DFT results

| crystal | space group | system | measured | functional | remark | result |
|---|---|---|---|---|---|---|
| Al3GaSi2O10 | Pnn2 | - | - | r2SCAN | - | mean electronic relative permittivity 2.755; long-wavelength refractive index (mean over directions) 1.660 |
| CuPd3Ni4 | R-3m | - | - | EAM (force field) | - | bulk modulus 140 GPa |
| CClF<sub>3</sub> (CFC-13) | Cmc2<sub>1</sub> | pressurized to 4 GPa | - | LDA | - | theoretical band gap 6.7 eV |
| Tl<sub>4</sub>H<sub>3</sub>F | I4/mmm | - | - | PBEsol | - | density of states within about 0.2 eV of the Fermi level 0.221 states/eV per atom |
| Cs2TaNbO6 | Imm2 | - | - | r2SCAN | - | volume 18 Å³ per atom |
| HfRh<sub>2</sub>Zn | Immm | - | - | r2SCAN | - | lattice constant a 4.401 Å; lattice constant b 4.403 Å; lattice constant c 6.230 Å; density 12.37 g/cm³; mean distance to the nearest neighbour 2.696 Å; mean distance from Zn to its 8 nearest neighbours 2.696 Å |
| 4H-tin disulfide | P6<sub>3</sub>mc | ε<sub>biax</sub> = +2% in the (0001) plane | - | r²SCAN+D3(BJ) | - | volume 24 Å³ per atom |
| RaZrO<sub>3</sub> | Pm-3m | - | - | r2SCAN | - | static dielectric constant 48 |
| Ca<sub>2</sub>Tl<sub>3</sub>Al | Cm | - | - | HSE12 | - | theoretical band gap 0.0 eV |
| PtZnGe4N4 | P42/mcm | - | - | HISS | - | theoretical band gap 2.9 eV |
| Cs2TlVSe4 | I-42m | at 2 GPa | - | GW (G0W0 from r²SCAN) | - | theoretical smallest direct gap 3.001 eV |
| CaSiAs<sub>2</sub> | I-42d | - | - | TM | - | hole mass (harmonic mean over directions) 0.272 m_e |
| SnPbSi<sub>2</sub>CGe<sub>3</sub> | Cm | - | - | SCAN+rVV10 | - | density of states within about 0.4 eV of the Fermi level 0.118 states/eV per atom |
| FeNi<sub>5</sub> | P-62m | - | - | HSE06 | - | density of states within about 0.2 eV of the Fermi level 0.282 states/eV per atom; spin polarisation near the Fermi level -18.76 %; largest spin moment on one atom 3.531 μB |
| BaSrAuAs | F-43m | - | - | HSE06 | - | theoretical smallest direct gap 1.278 eV; hole mass (harmonic mean over directions) 0.226 m_e; shear modulus (Hill average) 23.21 GPa; Young's modulus (Hill average) 58.38 GPa; elastic constant C11 88.25 GPa; elastic constant C12 16.16 GPa |
| ScTeH | P-6m2 | - | - | LDA | - | formation energy -1.1 eV per atom |
| TaNb2Au3 | P4/mmm | on the lattice of TaNb2Rh3 | - | SG4 | - | density of states within about 0.2 eV of the Fermi level 0.638 states/eV per atom |
| Ir4Ni | R-3m | -2% biaxial strain in the (0001) plane | - | PET-OMat-S (machine-learned potential) | without LO-TO splitting | highest zone-center phonon frequency 251 cm⁻¹ |
| ordered In<sub>0.4</sub>Ga<sub>0.6</sub>Sb | I-4m2 | - | - | PET-MAD-S 1.6+D3(BJ) (machine-learned potential) | without LO-TO splitting | highest zone-center phonon frequency 220 cm⁻¹ |
| FeGe<sub>2</sub> (iron digermanide) | Fmmm | - | FeGe2 (I4/mcm): band gap 0 eV (metallic, no gap) | r2SCAN | - | theoretical band gap 0.0 eV |
| BaCoS<sub>2</sub>O<sub>8</sub> | C2/m | - | - | PBEsol | doubtful: the cells may differ in a second way, such as a distortion that only some of them made, so their differences needn't come from the stated change; without LO-TO splitting | highest zone-center phonon frequency 1210 cm⁻¹ |
| Mg<sub>2</sub>Pb<sub>2</sub>SnS<sub>5</sub> | R3m | - | - | r²SCANh | - | theoretical smallest direct gap 1.462 eV |
| Cd<sub>4</sub>SnSb | P4/mmm | - | - | revTPSS | - | theoretical band gap 0.0 eV |
| PtTe2 | P-3m1 | - | - | WC | without LO-TO splitting | highest zone-center phonon frequency 173 cm⁻¹ |